Simulation summary

Compound  Space group  System  experiment  Functional  Remark  Result
MgBi  P-6m2  (11-20) surface, 7.3 Å film  -  DFT (PBEsol)  -  work function 3.98 eV
N3 Sc2 Y1  Pmmm  Pb at the Y position, site fraction 1/4  -  r2SCAN meta-GGA  doubtful: it includes the strain energy of another functional's geometry  substitution energy 6.53 eV
Ni2SiGe  Pmc21  (010) surface, 11.3 Å film  -  DFT (PBE)  doubtful: it includes the strain energy of another functional's geometry  surface energy 2.07 J/m²
Cr1 N6 Nb2 Ta3  P3  -  -  DFT (PBEsol)  -  magnetic moment 0.10 μB per atom
Fe6Co4NiPt  C2/m  -  -  WC  -  magnetic moment 1.92 μB per atom
vacancy-ordered double perovskite Cs$_{2}$SnI$_{6}$  -  -  volume 43.67 Å³/atom (293 K, diffraction)  revPBE  -  volume 55.8 Å³ per atom
Mg1 O4 W1 (110) surface  I4$_{1}$/amd  slab thickness = 7.1 Å  bulk Mg1 O4 W1 (wolframite, P2/c): band gap 4.06 eV (direct, optical absorption)  PBE0@PBE  -  computed band gap 6.28 eV
Zn6Te5Se  P31m  neutral Zn vacancy (site 3 of 3), 36-atom cell, from the pure elements  -  r2SCAN meta-GGA  doubtful  formation energy 2.55 eV
β-Sn$_{3}$N$_{4}$ (0001) surface  -  slab thickness = 8.6 Å  -  PBE+D3(BJ)  -  work function 5.57 eV
Ca1 Co2 P2 (100) surface  I4/mmm  slab thickness = 3.8 Å  -  DFT (PBEsol)  -  surface energy 1.62 J/m²
ordered In$_{0.5}$Ga$_{0.5}$N (11$\bar{2}$0) surface  R$\bar{3}$m  slab thickness = 9.4 Å  -  DFT (PBEsol)  -  work function 4.69 eV
C1 Nb2 P1  P6$_{3}$/mmc  Mo at the Nb position, site fraction 1/16  -  DFT (PBEsol)  -  substitution energy 1.26 eV
Si1 Ta2  I4/mcm  -  a = 6.157 Å (tetragonal), density 13.5 g/cm³ (C16, calculated from lattice constants)  DFT (PBEsol)  -  lattice constant a 6.139 Å; lattice constant c 5.037 Å; density 13.65 g/cm³; mean distance to the nearest neighbour 2.586 Å; shortest distance between two atoms 2.518 Å
Ga2 Nb1 O12 Pb4 V1  I4/mmm  -  -  PET-OMat-S (machine-learned potential)  doubtful: the cell and its end members may not have kept one structure  energy of mixing from Pb2GaNbO6 and Pb2GaVO6 in the P4/mmm structure -2.095 meV/atom
ordered Ga$_{0.4}$Al$_{0.6}$As$_{0.8}$Sb$_{0.2}$  Cm  -  -  PBE+D3(BJ)  -  computed gap between filled and empty levels 0.035 eV
Eu3Sb5O12  I-43m  neutral O interstitial, 40-atom cell, from the pure elements  -  DFT (PBEsol)  -  formation energy -0.70 eV